{"formula": "Tl3AsS3", "sg": "R3m, rhombohedral", "case": "-1% biaxial strain in the (11-20) plane", "xc": "LDA", "hole mass (harmonic mean over directions) [m_e]": 0.349}
{"formula": "cubic LaAlO3", "case": "-3% uniaxial strain along [111]", "xc": "HSE06", "computed smallest direct gap [eV]": 4.854, "lab value": "unstrained LaAlO3 (perovskite, R-3c): band gap 5.6 eV"}
{"formula": "CsH2SbO4", "sg": "P21, monoclinic", "case": "-2.25% biaxial strain in the (001) plane, other dimensions held", "xc": "PBE+D3", "remark": "doubtful", "hole mass (harmonic mean over directions) [m_e]": 7.511}
{"formula": "ScGa3Al2N6", "sg": "P3m1, trigonal", "xc": "PET-MAD-S 1.6 (machine-learned potential)", "elastic constant C44 [GPa]": 56.92}
{"formula": "Cs2AgTaS4", "sg": "Fddd, orthorhombic", "case": "+2% uniaxial strain along [001]", "xc": "PBEsol", "longest distance from Ta to its first shell of neighbours [Å]": 2.290, "mean transverse strain [%]": -0.418}
{"formula": "BaPbZr2O6", "sg": "Amm2", "case": "+3% biaxial strain in the (001) plane", "xc": "PBEsol", "volume [Å³ per atom]": 15.1}
{"formula": "TiGeO4", "sg": "P21/c, monoclinic", "case": "-3% uniaxial strain along [100]", "xc": "PBEsol", "lowest optical phonon at the zone centre (negative if imaginary) [cm⁻¹]": 59.67, "mean electronic relative permittivity": 6.196, "long-wavelength refractive index (mean over directions)": 2.489}
{"formula": "TiCu", "sg": "R-3m, rhombohedral", "xc": "PBE", "formation energy [eV per atom]": 0.11, "lab value": "TiCu (P4/nmm): formation enthalpy -22.25 kJ/mol (calorimetry)"}
{"formula": "CuAu-ordered InGaSb2", "xc": "PET-OMAD-S (machine-learned potential)", "lowest optical phonon at the zone centre (negative if imaginary) [cm⁻¹]": 44.16}
{"formula": "Hf2ZrSe5Te", "sg": "Cm, monoclinic", "case": "+3% biaxial strain in the (100) plane", "xc": "PBE+D3(BJ)", "volume [Å³ per atom]": 26.0}
{"formula": "SbNbS4", "sg": "P3m1, trigonal", "xc": "PBE+D3(BJ)", "computed band gap [eV]": 0.00}
{"formula": "PdIn", "sg": "Pm-3m, cubic", "xc": "PBE", "density of states within about 0.2 eV of the Fermi level [states/eV per atom]": 0.381, "mean Fermi velocity [10⁵ m/s]": 9.333, "shear modulus (Hill average) [GPa]": 28.20, "Young's modulus (Hill average) [GPa]": 78.19, "elastic constant C11 [GPa]": 133.2, "elastic constant C12 [GPa]": 105.3}
{"formula": "YTaO4", "sg": "P-4m2, tetragonal", "xc": "PBE", "volume [Å³ per atom]": 11.7, "lab value": "YTaO4 (P2/c): volume 12.21 Å³/atom (diffraction)"}
{"formula": "WMoS2Se2", "sg": "P3m1, trigonal", "xc": "GFN1-xTB (tight binding)", "computed smallest direct gap [eV]": 1.276, "lab value": "WMoS2Se2 (alloy, P63/mmc): optical gap 1.74 eV (nanostructure, UV-Vis absorbance)"}
{"formula": "bcc Fe", "sg": "Im-3m, cubic", "case": "+2.25% uniaxial strain along [110], other dimensions held", "xc": "LDA", "remark": "doubtful", "energy relative to the unstrained cell [meV/atom]": 6.114}
{"formula": "rock-salt CdTe", "sg": "Fm-3m", "xc": "PBE", "lattice constant a [Å]": 6.126, "density [g/cm³]": 6.935, "mean distance to the nearest neighbour [Å]": 3.063, "shortest distance from Cd to another atom [Å]": 3.063, "lab value": "CdTe (zinc blende, F-43m): density 5.8 g/cm³"}
{"formula": "PbCd3Se4", "sg": "Cm", "case": "+1.2% biaxial strain in the (100) plane", "xc": "LDA", "lattice constant a [Å]": 15.04, "lattice constant b [Å]": 4.389, "lattice constant c [Å]": 7.063, "density [g/cm³]": 6.425, "mean distance to the nearest neighbour [Å]": 2.642, "shortest distance from Cd to its first shell of neighbours [Å]": 2.577}
{"formula": "FeCo2", "sg": "P-6m2, hexagonal", "case": "+2.4% biaxial strain in the (0001) plane, other dimensions held", "xc": "PBEsol", "remark": "doubtful", "longest distance from Co to its first shell of neighbours [Å]": 2.501}
{"formula": "ScCu2GaO4", "sg": "P-3m1, trigonal", "xc": "PBEsol", "formation energy [eV per atom]": -1.90}
{"formula": "h-BN", "sg": "P63/mmc", "case": "-0.8% uniaxial strain along [0001]", "xc": "rev-vdW-DF2", "lowest optical phonon at the zone centre (negative if imaginary) [cm⁻¹]": 37.22}
{"formula": "MnSn2", "sg": "I4/mcm", "case": "+1% uniaxial strain along [100]", "xc": "PBE", "density of states within about 0.2 eV of the Fermi level [states/eV per atom]": 0.554, "spin polarisation near the Fermi level [%]": -22.99, "largest spin moment on one atom [μB]": 2.381, "energy relative to the unstrained cell [meV/atom]": 0.733, "uniaxial stress, positive in tension [GPa]": 1.404, "lab value": "unstrained MnSn2 (tetragonal, I4/mcm): ordered moment 2.33 μB (for Mn, 4.2 K)"}
{"formula": "TaNb2N3", "sg": "Cm, monoclinic", "xc": "r2SCAN", "lattice constant a [Å]": 7.700, "lattice constant b [Å]": 2.948, "lattice constant c [Å]": 5.864, "density [g/cm³]": 10.43, "mean distance to the nearest neighbour [Å]": 2.223, "β of the conventional cell [°]": 102.1}
{"formula": "cinnabar HgTe", "xc": "PBEsol", "remark": "doubtful", "mean electron effective mass [electron masses]": 0.56, "lab value": "HgTe (zincblende): electron mass 0.03 m_e (density-of-states)"}
{"formula": "CoAl2F9", "sg": "Cmcm, orthorhombic", "xc": "PBE+U", "largest spin moment on one atom [μB]": 3.270}